At the GGA-PBEsol level, hcp Pb shows a theoretical density of 11.49 g/cm^3, an average nearest-neighbour interatomic distance of 3.442 Å, a unit-cell edge length a of 3.442 Å, a unit cell dimension c of 5.837 Å and a minimum pair distance r_min around Pb sites of 3.442 Å. Experimentally, it has a = 3.48, c = 5.59 Å (diffraction). Experimentally, Pb (fc cubic, Fm-3m) has a density of 11.3 g/cm³ (293 K).
At the B3LYP level, InAl2PAs2 (I-4m2) (+1.5% biaxial strain in the (001) plane) shows a calculated minimum vertical band gap of 2.426 eV.
According to GW (G₀W₀@PBE), rocksaline MgMoN2 (pressure: 16 GPa) has a calculated band gap of 1.43 eV.
At the r2SCAN meta-GGA level, rhombohedral GaScAl2N4 (R-3m) shows a calculated band gap of 1.73 eV.
At the PBE0@PBE level, tetragonal In2AlP3 (I-4m2) shows a calculated band gap of 2.74 eV.
According to revPBE, delta′-NbN (P63/mmc) has a DOS within ~0.2 eV of EF of 0.197 states/eV per atom and a mean Fermi velocity ⟨vF⟩ of 4.749 10⁵ m/s.
At the r2SCAN meta-GGA level, zinc-blende AlAs (F-43m) (at 4 GPa) shows a hole conductivity effective mass (directional harmonic mean) of 0.281 m_e.
According to PET-OMAD-S (machine-learned potential), orthorhombic In2AlSb3 (Imm2) (remark: without LO-TO splitting) has a highest Γ-point phonon frequency of 298 1/cm.
According to GGA-PBEsol, rock-salt LaS ((001) biaxial strain, ε = +1%) has a calculated band gap of 0.00 eV. As measured, unstrained LaS (Fm-3m) has a band gap of 0 eV (a metal, no gap).
According to GGA-PBEsol, MgZnO2 (P-6m2) has a mean atomic volume of 11.2 Å3/atom.
According to r2SCAN meta-GGA, hexagonal TaNbN2 (P-6m2) (remark: doubtful) has a DOS within ~0.2 eV of EF of 0.046 states/eV per atom.
According to r2SCAN meta-GGA, cubic Laves phase LaRh2 (same cell size and shape as LaPt2) (remark: doubtful) has a DOS within ~0.2 eV of EF of 0.523 states/eV per atom.